First-principles data

## Ti$_8$C$_5$ in R$\bar{3}$m, rhombohedral
DFT-r2SCAN results
density of electronic states g(E) within roughly 0.4 eV on either side of the Fermi level: 0.475 states/eV per atom

## NaLiBa2Pd2H6 in P-3m1
DFT-PBE results
average volume per atom: 16 A^3/atom

## Al$_2$NP in R$\bar{3}$m, rhombohedral, (11$\bar{2}$0) face, 7.8 Å film
DFT-r2SCAN results
work function φ: 4.7 eV

## LiH$_2$N in C2, monoclinic, substitutional Zn on the Li site (ZnLi) (4-fold site), 1 in 8
DFT (LDA) results
calculated largest gap near E$_F$: 2.620 eV
calculated energy gap between occupied and unoccupied states: 0.000 eV

## KHgAs in P6$_3$/mmc, hexagonal, substitutional Al on the Hg site (AlHg), 1 in 8
MACE-MPA-0 (machine-learned potential) results
substitutional energy: 0.2 eV

## wurtzite AlP in P63mc
RPBE results
average volume per atom: 21 A^3/atom

## ordered PtGe$_{0.5}$Si$_{0.5}$ in Pmn2$_1$, orthorhombic, (1 0 0) face, 3.7 Å film
DFT-PBEsol results
calculated band gap E$_g$: 0.0 eV

## ScIn$_2$AlO$_6$ in R3, rhombohedral
WC results
CBM effective mass: 0.32 m_0

## SnS (stannous sulfide) in Pnma, orthorhombic, (0 1 0) face, 8.0 Å film
DFT-PBEsol results
mean NN distance: 2.557 Å
geometric slab thickness excluding atomic radii: 5.906 Å
minimum atomic pair distance r$_{min}$: 2.512 Å

## tetragonal lead titanium oxide
DFT-PBEsol results
highest zone-center phonon frequency of the computed cell: 809.1 cm-1

## 1T-niobium(IV) selenide in P$\bar{3}$m1, trigonal, nanosheet, 4 layers
PBE+D3(BJ) results
work function φ: 5.0 eV
observed: NbSe2 (P63/mmc): work function 5.9 eV

## Pd$_3$P$_2$S$_8$ (palladium thiophosphate) in P$\bar{3}$m1, trigonal, nanosheet, 3 layers
PBE+D3(BJ) results
energy of cleavage: 0.4 J/m^2